Computed values

When β-NiGa is calculated with LDA (remark: without LO-TO splitting), the highest optical phonon frequency at Γ is 214 cm^-1.

We ran PBEsol on cubic Li3Ag in Fm-3m ((001) biaxial strain, ε∥ = +2.4%, ε⊥ = 0) (remark: without LO-TO splitting) and found that its highest optical phonon frequency at Γ is 352 cm^-1.

We ran optB88-vdW on trigonal WMo2 in P-3m1 (remark: without LO-TO splitting) and found that its highest optical phonon frequency at Γ is 231 cm^-1.

We ran SevenNet-l3i5 (machine-learned potential) on wurtzite HgTe in P63mc (remark: without LO-TO splitting) and found that its highest optical phonon frequency at Γ is 126 cm^-1. Experimentally, HgTe (zinc blende, F-43m) has a highest zone-centre phonon of 116 cm⁻¹ (film, 1.5 K, resonant Raman scattering).

We ran PBEsol on InGaAs2 in P3m1 (+0.75% biaxial strain in the (11-20) plane) (remark: without LO-TO splitting) and found that its highest optical phonon frequency at Γ is 245 cm^-1.

When trigonal CdZn7S8 in P3m1 is calculated with PBE (remark: without LO-TO splitting), the highest optical phonon frequency at Γ is 330 cm^-1.

We ran PBEsol on monoclinic PdPtCl4 in Pc (remark: without LO-TO splitting) and found that its highest optical phonon frequency at Γ is 361 cm^-1.

We ran rev-vdW-DF2 on anatase TiO2 (under uniaxial strain of -1.5% in the [001] direction) (remark: without LO-TO splitting) and found that its highest optical phonon frequency at Γ is 631 cm^-1. Experimentally, unstrained TiO2 (anatase, I41/amd) has a highest zone-centre phonon of 639 cm⁻¹ (powder, Raman).

When wurtzite InAs in P63mc (+3% biaxial strain in the (0001) plane, other dimensions held) is calculated with PET-OMAD-S (machine-learned potential) (remark: without LO-TO splitting), the highest optical phonon frequency at Γ is 192 cm^-1. Experimentally, InAs (P63mc) has a highest zone-centre phonon of 217.2 cm⁻¹ (nanostructure, 78 K, Raman scattering).

When a freestanding sheet of GeSc2Te4 is calculated with PBEsol (remark: without LO-TO splitting), the highest optical phonon frequency at Γ is 247 cm^-1.

We ran PBE on orthorhombic GaTa in Cmmm (under uniaxial strain of +1.5% in the [010] direction) (remark: without LO-TO splitting) and found that its highest optical phonon frequency at Γ is 230 cm^-1.

We ran MACE-MPA-0 (machine-learned potential) on rhombohedral PbHgS2 in R-3m (remark: without LO-TO splitting) and found that its highest optical phonon frequency at Γ is 221 cm^-1.

We ran PBE+D3 on orthorhombic SnSiO4 in Cmmm ((001) biaxial strain, ε∥ = +3%, ε⊥ = 0) (remark: without LO-TO splitting) and found that its highest optical phonon frequency at Γ is 730 cm^-1.

We ran MACE-MPA-0 (machine-learned potential) on rhombohedral TaNb3C2N2 in R-3m (remark: without LO-TO splitting) and found that its highest optical phonon frequency at Γ is 599 cm^-1.

We ran PBEsol on MnGa2O4 in Fd-3m (remark: without LO-TO splitting) and found that its highest optical phonon frequency at Γ is 667 cm^-1.

When orthorhombic Ga3AsSb2 in Imm2 (under uniaxial strain of -1.6% in the [100] direction) is calculated with PBE (remark: without LO-TO splitting), the highest optical phonon frequency at Γ is 240 cm^-1.

When a freestanding sheet of GeTe (-1% equibiaxial in-plane strain) is calculated with PBEsol (remark: without LO-TO splitting), the highest optical phonon frequency at Γ is 194 cm^-1.

We ran SevenNet-0 (machine-learned potential) on rhombohedral Mn2SSe in R-3m ((0001) biaxial strain, ε∥ = +4.5%, ε⊥ = 0) (remark: without LO-TO splitting) and found that its highest optical phonon frequency at Γ is 225 cm^-1.

When rutile GeO2 in P4_2/mnm (under uniaxial strain of +1.6% in the [100] direction) is calculated with SevenNet-l3i5 (machine-learned potential) (remark: without LO-TO splitting), the highest optical phonon frequency at Γ is 785 cm^-1. Measurements on unstrained GeO2 (rutile-type, P42/mnm) find a highest zone-centre phonon of 873 cm⁻¹ (300 K, micro-Raman spectroscopy).

We ran PET-OMat-S (machine-learned potential) on hcp Ag ((0001) biaxial strain, ε∥ = +3%, ε⊥ = 0) (remark: without LO-TO splitting) and found that its highest optical phonon frequency at Γ is 142 cm^-1.

We ran PBE on CuAu-ordered GaAlN2 in P-4m2 (-0.5% biaxial strain in the (110) plane) (remark: without LO-TO splitting) and found that its highest optical phonon frequency at Γ is 674 cm^-1.

We ran r2SCAN on LiCaSb in P4/nmm (remark: without LO-TO splitting) and found that its highest optical phonon frequency at Γ is 375 cm^-1.

When cubic YPtBi in F-43m (under uniaxial strain of +1% in the [111] direction) is calculated with PET-MAD-S 1.6+D3(BJ) (machine-learned potential) (remark: without LO-TO splitting), the highest optical phonon frequency at Γ is 162 cm^-1.

We ran PET-OMat-S (machine-learned potential) on trigonal Sn2CGe in P3m1 (remark: without LO-TO splitting) and found that its highest optical phonon frequency at Γ is 525 cm^-1.